Calculations on MgZn3O4 (Amm2) with PBE+D3(BJ) yield an electron band mass of 0.23 m_0.
Calculations on orthorhombic TiPbO₄ (Cmmm, no. 65) with LDA yield a Voigt–Reuss–Hill shear modulus of 74.00 GPa, a Young's modulus (Voigt–Reuss–Hill average) of 197.0 GPa, a VRH Poisson's ratio of 0.331, a longitudinal sound velocity vl (polycrystalline) of 6.278 km/s, a polycrystalline transverse sound velocity of 3.156 km/s and a Debye characteristic temperature from elastic data of 461.7 K.
Calculations on NbAs (P63/mmc) with PBEsol yield a mean density of states in a window of roughly ±0.2 eV centred on EF of 0.477 states/eV per atom and an average band velocity magnitude at EF of 2.596 10⁵ m/s.
In the lab, unstrained Co5La (P6/mmm) shows a volume of 14.96 Å³/atom (diffraction). Calculations on CaCu5-type Co₅La (biaxially strained by -0.8% in the (11-20) plane) with PET-OMat-S (machine-learned potential) yield a volume of 14.4 Å³/atom.
Calculations on rhombohedral GaPtOsMn (R3m, no. 160) with PBE yield a volume of 14.3 Å³/atom.
Calculations on cubic aluminum nitride (F-43m, no. 216) (+2% equibiaxial strain in (111), other strain components zero) with vdW-DF-C09 yield a strain energy per atom of 12.75 meV/atom and a mean in-plane normal stress in the tension-positive convention of 9.254 GPa.
With PET-MAD-S 1.6+D3(BJ) (machine-learned potential), we obtain for hexagonal In₂SeS (P-6m2, no. 187) a softest optical mode frequency at q = 0 (negative if unstable) of 20.15 cm-1.
With PBE, we obtain for a 2D form of gold monobromide (remark: without LO-TO splitting) a highest Γ-point phonon frequency of 233 cm-1.
With PBEsol, we obtain for a 2D form of Ga₂Sb₂SeS₂Te₃ a WF of 4.95 eV.
Calculations on tetragonal WZrO₅ (I4mm, no. 107) with PBEsol yield an enthalpy of formation of -2.61 eV per atom.
With PBE, we obtain for orthorhombic Sn₂CuCo (Pnnm, no. 58) an enthalpy of formation of -0.01 eV per atom.
Calculations on monoclinic PdVPt₂Ge₂Si₂ (Pm, no. 6) with PBEsol yield a D_calc of 10.28 g cm⁻³, an average nearest-neighbor distance of 2.464 Å, an a of 5.623 Å, a b-axis lattice constant of 3.421 Å, a lattice parameter c of 6.287 Å and a β (conventional cell) of 90.31 °.
Calculations on trigonal Ni₄PdCo₅ (P3m1, no. 156) (biaxially strained by -0.75% in the (0001) plane) with SevenNet-0 (machine-learned potential) yield a volume of 11.3 Å³/atom.
With PBEsol, we obtain for monoclinic AlInCu₂O₄ (C2/m, no. 12) (uniaxially strained by -1% along [100]) an electron band mass of 0.54 m_0.
Calculations on Sn2ZnO3 (C2/m) (+1% biaxial strain in the (001) plane) with PBEsol yield a volume of 16.3 Å³/atom.
With PET-OMat-S (machine-learned potential), we obtain for rhombohedral HfSiCN (R3m, no. 160) a softest optical mode frequency at q = 0 (negative if unstable) of 32.60 cm-1.
With r²SCAN, we obtain for trigonal Au₆Cs₄S₅ (P31m, no. 157) (external pressure of 2 GPa) a calculated lowest direct band-gap energy E_dir of 2.546 eV.
As measured, BaO (Fm-3m) has a smallest direct gap of 3.98 eV (NaCl type, single crystal, 2 K, direct gap at X point). Calculations on B1 barium monoxide with HSE06@PBE yield a calculated lowest direct band-gap energy E_dir of 3.633 eV.
Calculations on a 2D form of ReWSe₄ with PBEsol yield a WF of 4.70 eV.
With HSE06@PBE, we obtain for a 2D form of antimony triiodide (under an in-plane biaxial strain of +0.8%) an electron affinity χ of 3.79 eV.
With LDA, we obtain for tetragonal ScYN₂ (P4/mmm, no. 123) a bulk elastic modulus of 200 GPa.
Calculations on a 2D form of mercury dichloride (with the lattice vectors of CdCl₂) with PBEsol yield a calculated lowest direct band-gap energy E_dir of 2.573 eV.
Measurements on SiO2 (P42/mnm) find an optical gap of 8.75 eV (single crystal, 290 K, optical absorption threshold). Calculations on orthorhombic silicon dioxide (Ima2, no. 46) with LDA yield a calculated lowest direct band-gap energy E_dir of 6.681 eV.
Calculations on monoclinic Ge₃Sn₂SiN₈ (Pm, no. 6) with PBEsol yield an electron band mass of 0.23 m_0.